{"formula": "wurtzite BAs", "sg": "P63mc", "xc": "DFT-HSE06", "calculated minimum direct energy gap [eV]": 2.984, "lab value": "BAs (F-43m): smallest direct gap 4.12 eV (298 K, ellipsometry)"}
{"formula": "CaO (calcium oxide)", "case": "-1.6% isotropic strain within the (111) plane", "xc": "DD-RSH-CAM", "calculated minimum direct energy gap [eV]": 7.542, "lab value": "unstrained CaO (NaCl type, Fm-3m): smallest direct gap 6.88 eV (single crystal, 2 K, direct gap at X point)"}
{"formula": "Mg2ZnO3", "sg": "Immm", "xc": "HSE12s", "calculated minimum direct energy gap [eV]": 3.468}
{"formula": "Pt1 S1 Se1", "sg": "R-3m, no. 166", "case": "[1-100], [0001] shear strain component = +3.6%", "xc": "HSE06+D3(BJ)", "calculated minimum direct energy gap [eV]": 1.252, "ΔE vs. the undeformed cell [meV per atom]": 1.200, "shearing stress [GPa]": 0.463}
{"formula": "Al4 Pb1 S1 Sb4", "sg": "R3m, no. 160", "xc": "HISS", "calculated minimum direct energy gap [eV]": 1.439, "mh* (harmonic average over directions) [mₑ]": 0.279}
{"formula": "In2 O6 Zn3", "sg": "R3m, no. 160", "case": "under biaxial strain of +3% in the (0001) plane, other dimensions fixed", "xc": "DFT-r2SCAN", "calculated minimum direct energy gap [eV]": 1.024, "lab value": "unstrained In2 O6 Zn3 (lamellar, wurtzite-type ZnO slabs interspersed with InO3 lamella, R-3m): band gap 2.6 eV"}
{"formula": "Al1 In3 P4", "sg": "I-42m, no. 121", "case": "-0.8% isotropic strain within the (100) plane", "xc": "r²SCAN+D3(BJ)-ATM", "calculated minimum direct energy gap [eV]": 1.680, "lab value": "Al1 In3 P4 (alloy, P63mc): band gap 2.05 eV (nanostructure, 300 K, cathodoluminescence)"}
{"formula": "rhombohedral tungsten disulfide", "case": "1 GPa", "xc": "HSE06+D3(BJ)", "calculated minimum direct energy gap [eV]": 2.554, "lab value": "WS2 (3R, R3m) at ambient pressure: smallest direct gap 2.06 eV (77 K, A exciton transition energy, exciton binding not added)"}
{"formula": "MgZnO2", "sg": "P-4m2", "case": "-1.5% biaxial strain in the (001) plane", "xc": "r²SCAN0", "calculated minimum direct energy gap [eV]": 4.485, "lab value": "MgZnO2 (alloy, P63mc): band gap 4.5 eV (film)"}
{"formula": "Cu2MgSnSe4", "sg": "I-42m", "xc": "DFT-HSE06", "calculated minimum direct energy gap [eV]": 0.960}
{"formula": "stannite-type Cu2CdGeTe4", "case": "uniaxially strained by -0.8% along [001]", "xc": "evGW@r²SCAN", "calculated minimum direct energy gap [eV]": 0.359}
{"formula": "bixbyite In2O3", "sg": "Ia-3", "case": "+1.5% biaxial strain in the (111) plane", "xc": "DFT-r2SCAN", "calculated minimum direct energy gap [eV]": 1.557, "lab value": "unstrained In2O3 (cubic, Ia-3): band gap 2.8 eV"}